Simulation summary

1. NaCaLaF6 in P3, -1% biaxial strain in the (0001) plane: PET-OMat-S (machine-learned potential) volume 14 Å³ per atom
2. Sc2AsSe in C2/m: PBEsol density of states within about 0.4 eV of the Fermi level 0.402 states/eV per atom
3. SnCuS2 in Pmna: PET-OMAD-S (machine-learned potential) lowest optical phonon at the zone centre (negative if imaginary) -98.47 cm⁻¹
4. SnIn2F4 in I4/mmm: rVV10 formation energy -2.1 eV per atom
5. CoTe5 in P2/m: PBEsol+SOC density of states within about 0.4 eV of the Fermi level 0.639 states/eV per atom
6. rock salt YS in Fm-3m: LDA bulk modulus 111 GPa; vs measured: bulk modulus 93 GPa (powder, high-pressure energy-dispersive XRD)
7. SbAuNiSn in P3m1: MACE-MPA-0 (machine-learned potential) volume 21 Å³ per atom
8. SnSi3 in P-4m2, at 1 GPa: HSE12 volume 23 Å³ per atom
9. K4H2O2BrCl in Pm: LC-ωPBE calculated band gap 10.7 eV
10. ScKFr2I6 in Fm-3m: PET-MAD-S 1.6 (machine-learned potential) (remark: without LO-TO splitting) highest zone-center phonon 197 cm⁻¹
11. AuZrCaLi in F-43m: PBEsol (remark: without LO-TO splitting) highest zone-center phonon 325 cm⁻¹
12. Al3CoSc3Ge2 in P-62m, +1.5% (10-10) biaxial strain, out-of-plane dimension fixed: PBEsol lowest optical phonon at the zone centre (negative if imaginary) 162.7 cm⁻¹
13. MoLu2O6 in I-42m: PBEsol lowest optical phonon at the zone centre (negative if imaginary) 71.59 cm⁻¹
14. LiH4WNS4 in I-4: rVV10 lowest optical phonon at the zone centre (negative if imaginary) -177.9 cm⁻¹
15. Rh5Mg in P-62m, keeping the MgCu5 lattice: PBEsol density of states within about 0.2 eV of the Fermi level 0.892 states/eV per atom, Drude plasma energy (mean over directions) 3.498 eV, Drude plasma energy (in the basal plane) 3.240 eV, Drude plasma energy (along c) 3.966 eV, resistivity times mean free path, ρλ (mean over directions) 14.08 10⁻¹⁶ Ω m², resistivity times mean free path, ρλ (in the basal plane) 15.98 10⁻¹⁶ Ω m²
16. CaLi4P2 in R-3m: r2SCAN formation energy -1.0 eV per atom
17. Sn2SrBaS4 in P2/m: WC (remark: doubtful) hole mass (harmonic mean over directions) 0.445 m_e
18. Sr4SiGeO8 in F222: SevenNet-0 (machine-learned potential) shear modulus (Hill average) 30.29 GPa, Young's modulus (Hill average) 80.72 GPa, highest zone-centre vibration of the computed cell 837.9 cm⁻¹, Poisson's ratio (Hill average) 0.332, longitudinal speed of sound in a polycrystal 5.317 km/s, transverse speed of sound in a polycrystal 2.664 km/s
19. Cd2MgHg2ZnS6 in Cm: r2SCAN volume 24 Å³ per atom
20. SeS in P1: HSE06+D3 longest distance from S to its first shell of neighbours 2.208 Å
21. InCuAu4 in P3m1: SevenNet-0 (machine-learned potential) bulk modulus 99 GPa
22. PtHfSi in P63mc: r2SCAN+rVV10 formation energy -1.1 eV per atom
23. AlBa2Si3 in Imm2, keeping the Ca2AlSi3 lattice: MS2 density of states within about 0.2 eV of the Fermi level 0.415 states/eV per atom
24. Al2CuCo3 in P4mm: r2SCAN (remark: doubtful) lowest optical phonon at the zone centre (negative if imaginary) 140.3 cm⁻¹